Q: What does optB88-vdW give for Hf2TeSeS8 [No. 2]?
A: The mean electron mass is 0.21 m_e.

Task: estimate the DFT-PBEsol result for Sc$_2$InGaN$_4$ [R3m] (+2.4% axial strain in the [0001] direction).
Answer: lattice constant a 3.149 Å, lattice constant c 31.36 Å, density 6.115 g/cm³, mean distance to the nearest neighbour 2.218 Å, shortest distance from N to its first shell of neighbours 2.175 Å and longest distance from N to its first shell of neighbours 2.319 Å

Task: estimate the rSCAN result for TiMo2Cr [P4/mmm].
Answer: density of states within about 0.2 eV of the Fermi level 0.762 states/eV per atom and mean Fermi velocity 5.163 10⁵ m/s

Task: estimate the r2SCAN+D3(BJ)-ATM result for In$_3$Al$_4$Sb$_7$ [R3m].
Answer: hole mass (harmonic mean over directions) 0.148 m_e

Task: estimate the PET-OMat-S (machine-learned potential) result for TaPt$_2$Ag [P4/mmm] (remark: without LO-TO splitting).
Answer: top optical phonon 174 cm-1

Task: estimate the DFT-r2SCAN result for NiPt [R$\bar{3}$m] (biaxial ε$_∥$ = +0.75%, (10$\bar{1}$0) plane).
Answer: lattice constant a 2.693 Å, lattice constant c 12.81 Å, density 15.61 g/cm³, mean distance to the nearest neighbour 2.644 Å, shortest distance from Ni to its first shell of neighbours 2.644 Å and longest distance from Ni to its first shell of neighbours 2.720 Å

In experiments on Ca2Nb2O7 (P21), the formation enthalpy is -3346 kJ/mol (298.15 K).
Task: estimate the BEEF-vdW result for Ca2Nb2O7 [Cmc21] (remark: doubtful: it includes the strain energy of another functional's geometry).
Answer: energy of formation -3.0 eV/atom

Task: estimate the DFT-r2SCAN result for Sc$_4$Se$_3$STe$_2$ [C2] (+2% (010) biaxial strain, out-of-plane dimension fixed).
Answer: energy relative to the unstrained cell 9.154 meV/atom and mean in-plane stress, positive in tension 2.636 GPa

Task: estimate the DFT-HSE06 result for Zr$_4$CN$_3$ [Cmmm].
Answer: density of states within about 0.2 eV of the Fermi level 0.241 states/eV per atom

Q: What does LAK give for PdAuMg [I4mm]?
A: The volume is 17 Å³/atom.

Task: estimate the PET-MAD-S 1.6 (machine-learned potential) result for Y2Ag3Pt3P2 [Fmm2].
Answer: energy of formation -0.7 eV/atom

As measured, unstrained Mg2GeO4 (Fd-3m) has a volume of 10.01 Å³/atom (diffraction).
Task: estimate the DFT-PBEsol result for Mg2GeO4 [Fd-3m] (+3% uniaxial strain along [001]).
Answer: volume 10 Å³/atom